Computed values

Au6Sn5 intermetallic [C2/c], (001) plane strained biaxially by +0.75% | HSE06 | calculated band gap: 0.00 eV
BaSmGe2 [Cmcm] | r2SCAN | near-Fermi-level density of states (DOS, window half-width ≈ 0.2 eV): 1.516 states/eV per atom | spin polarisation of the electronic states near the Fermi level: 83.68 % | largest atomic spin magnetic moment: 5.655 μ_B
SnSiP2 [I-42d] | HSE06 | near-Fermi-level density of states (DOS, window half-width ≈ 0.2 eV): 0.040 states/eV per atom
rubidium chromium oxide Rb3CrO4 [I-42m], in the unit cell of K3CrO4 | PBEsol | spectral reflectance at 589 nm: 10.49 % | refractive index at 589 nm: 1.957 | imaginary refractive index (589 nm): 0.036 | refractive index at 193 nm: 2.000 | imaginary refractive index (193 nm): 1.123
scandium indium sulfide ScIn3S6 [R-3], (10-10) plane strained biaxially by +1% | PBEsol | average volume per atom: 21.8 Å3/atom
Cu3TaS3Te [R3m], uniaxially strained by +1% along [1-100] | SCAN+rVV10 (remark: doubtful) | electron band mass: 1.12 mₑ
CO2 (carbon dioxide) [P42/mnm], initialized in the P41212 phase | MACE-MPA-0+D3(BJ) (machine-learned potential) | ΔE relative to P42/mnm: 0.00 meV atom⁻¹
lanthanum palladium oxide La2Pd2O7 [Fd-3m] | HSE06 | average volume per atom: 13.0 Å3/atom
CSe2 [Cmce], at 4 GPa | GW (G0W0 from HSE06) | calculated Eg (direct): 2.676 eV
Cd5S2Se3 [I4/mmm], uniaxially strained by -2.4% along [001] | r2SCAN | mean lateral strain ε_lat: 0.721 %
Li3N (trilithium nitride) [Pm-3m] | M06-SX | average volume per atom: 14.1 Å3/atom; vs experiment: Li3N (P6/mmm): volume 11.36 Å³/atom (diffraction)
Mg6SnO8 [Fm-3m], -0.75% biaxial strain in the (001) plane | optB88-vdW | calculated Eg (direct): 4.043 eV
Fe2TeO6 (iron(III) tellurate) [P42/mnm] | HSEsol | total magnetic moment per atom: 1.11 Bohr magnetons per atom
manganese gallium selenide Mn2Ga2Se5 [P-3m1] | rVV10 (remark: not the ground state) | lowest zone-centre optic mode frequency (negative when imaginary): 29.09 cm^-1
MnCr2SiSe6 [R3], (0001) plane strained biaxially by +2% | MACE-MPA-0 (machine-learned potential) | average volume per atom: 20.8 Å3/atom
MgS (magnesium monosulfide) [P63mc] | GLLB-SC | hole effective mass (harmonic mean over directions): 0.926 mₑ
sodium strontium selenide Na2SrSe2 [P-3m1] | PBEsol | E_form: -1.43 eV atom⁻¹
strontium magnesium iridium silicide SrMg2Ir4Si4 [I-42m], pressurized to 5 GPa | MS2 | near-Fermi-level density of states (DOS, window half-width ≈ 0.4 eV): 0.375 states/eV per atom
chromium aluminum fluoride CrAlF6 [P4/mmm], P4/mmm ordered phase, 67% dissimilar pairs | HISS (remark: doubtful: it includes the strain energy of another functional's geometry) | relative energy vs. Fm-3m ordering: 10.17 meV atom⁻¹
pyrochlore lanthanum stannate, uniaxially strained by -1% along [001] | PET-OMAD-S (machine-learned potential) | strain energy: 0.974 meV atom⁻¹ | σ (uniaxial, tension positive): -2.224 GPa
tungsten aluminum oxide WAlO4 [Cmmm] | r2SCAN | near-Fermi-level density of states (DOS, window half-width ≈ 0.2 eV): 0.155 states/eV per atom
Co2AgCu [Pmma] | EAM (force field) | average volume per atom: 13.1 Å3/atom
FeGaO3 [P63/mmc], spins up-up-down-down | r2SCAN | largest atomic spin magnetic moment: 4.169 μ_B | relative energy ΔE (FM start = 0): -0.742 meV per Fe atom; vs experiment: FeGaO3 (Pc2_1n, Pna21): ordered moment 3.9 μB (for Fe, Fe1 site)
molysite (iron trichloride) | r2SCAN+rVV10 (remark: not the ground state) | calculated band gap: 1.17 eV